Calculated properties

Task: estimate the GGA-PBEsol result for monoclinic AlGaIn2P4 (Cm) (remark: doubtful).
Answer: orientationally averaged electronic relative permittivity ε_r,∞ 10.29 and static refractive index n(0) averaged over directions 3.207

Task: estimate the r²SCAN result for monoclinic ordered Ge0.5Si2.5N4 (Pm).
Answer: orientationally averaged electronic relative permittivity ε_r,∞ 4.163 and static refractive index n(0) averaged over directions 2.040

Q: What does AM05 give for Ba2HfPbO6 (I4/m)?
A: The orientationally averaged electronic relative permittivity ε_r,∞ is 5.173, the static refractive index n(0) averaged over directions is 2.274 and the n_e − n_o is 0.022.

Q: What does AM05 give for cubic perovskite ZnKF3?
A: The orientationally averaged electronic relative permittivity ε_r,∞ is 2.363, the static refractive index n(0) averaged over directions is 1.537 and the n_e − n_o is 0.000.
When ZnKF3 (Pm-3m) is measured, the electronic permittivity is 2.17 (single crystal, infrared reflectivity at room temperature) and the refractive index is 1.53 (at 589 nm).

Task: estimate the DFT-LDA result for trigonal InScYN3 (P3m1).
Answer: orientationally averaged electronic relative permittivity ε_r,∞ 9.567

Task: estimate the DFT-LDA result for trigonal TiSiC2 (P3m1) (remark: doubtful).
Answer: orientationally averaged electronic relative permittivity ε_r,∞ 13.04 and static refractive index n(0) averaged over directions 3.611

Q: What does GGA-PBE give for cubic HfSrO3 (Pm-3m)?
A: The orientationally averaged electronic relative permittivity ε_r,∞ is 4.362, the static refractive index n(0) averaged over directions is 2.088 and the n_e − n_o is 0.000.

Task: estimate the GGA-PBEsol result for AlN (biaxially strained by +2% in the (0001) plane).
Answer: orientationally averaged electronic relative permittivity ε_r,∞ 4.624
Experiment gives unstrained AlN (P63mc) an electronic permittivity of 4.6.